- tetragonal Mg2O3Zn (No. 139), under biaxial strain of -1.6% in the (001) plane: DFT-LDA theoretical minimum direct energy gap 3.477 eV
- monoclinic La2O9Ta2 (No. 12): DFT (PBEsol) average volume per atom 15 Å^3/atom
- trigonal SSeZr (No. 156): rev-vdW-DF2 theoretical bandgap 0.5 eV [expt.: SSeZr (alloy, P-3m1): band gap 1.32 eV (optical absorption)]
- orthorhombic CoGe2Pd3 (No. 38): PET-OMat-S (machine-learned potential) ΔH_f -0.1 eV atom⁻¹
- 2H-gold: DFT-LDA N(E) within ~0.2 eV of E_F 0.297 states/eV per atom, Fermi-surface average of v_F 12.94 10⁵ m/s
- tetragonal Cd3Se2SnTe2 (No. 99): r2SCAN meta-GGA N(E) within ~0.2 eV of E_F 0.172 states/eV per atom
- matlockite-type ClFSr (No. 129), ε_[100] = +3%, uniaxial: DFT-LDA CBM effective mass 0.55 m_0
- orthorhombic O5SnW (No. 26), +2% [001] uniaxial strain, lateral dimensions fixed: r2SCAN meta-GGA (remark: without LO-TO splitting) highest optical phonon frequency at Γ 1035 cm-1